| formula | space group | system | experiment | functional | remark | result |
|---|---|---|---|---|---|---|
| (010)-oriented Sc5SeS5 surface | No. 2 | 10.9 Å thick layer | - | r²SCAN | - | surface energy γ 1.5 J m-2 |
| PtV3Hf2 | No. 166 | Zn(Pt) center, site fraction 1/4 | - | r²SCAN | - | a-axis lattice constant 5.077 Å; lattice parameter c 13.09 Å; average distance from the impurity site to the 12 nearest atoms 2.803 Å; change in average atomic volume -0.168 % |
| ZrHfS2Te2 | No. 10 | two-dimensional (2D) nanosheet, 3-layer-thick film | - | rVV10 | - | WF 5.2 eV |
| CrMgCs2H6 | No. 164 | - | - | SCAN+rVV10 | - | volume per atom 17 Å3/atom |
| zeta′-SnAu5 | - | - | - | optB86b-vdW | - | density of states within about 0.4 eV of the Fermi energy 0.283 states/eV per atom |
| B19 RhMo | No. 51 | - | - | optB88-vdW | doubtful: it includes the strain energy of another functional's geometry | E_f -0.2 eV atom⁻¹ |
| (11-20)-oriented Ir2Sc4Si surface | No. 166 | 11.3 Å thick layer | - | r²SCAN+SOC | doubtful: it includes the strain energy of another functional's geometry | surface energy γ 1.5 J m-2 |
| LiSr2RuO6 | Fm-3m | neutral Ru-on-Li antisite, 40-atom cell, from the pure elements | - | r²SCAN | - | E_f 0.4 eV |
| SnSr4BaS6 | No. 12 | - | - | r²SCAN | - | E_f -2.1 eV atom⁻¹ |
| α-sodium trioxovanadate(V) | - | - | band gap = 3.1 eV (powder, 295 K, diffuse reflectance) | HISS | - | theoretical bandgap energy 5.8 eV |
| Rh | R-3m | (0001) surface, 19.6 Å film | bulk Rh (Fm-3m): band gap = 0 eV (a metal, no gap) | HSE | - | theoretical bandgap energy 0.0 eV |
| (100)-oriented TiHfN2 surface | No. 12 | 4.6 Å thick layer | - | GGA-PBEsol | - | density of states within about 0.2 eV of the Fermi energy 0.724 states/eV per atom |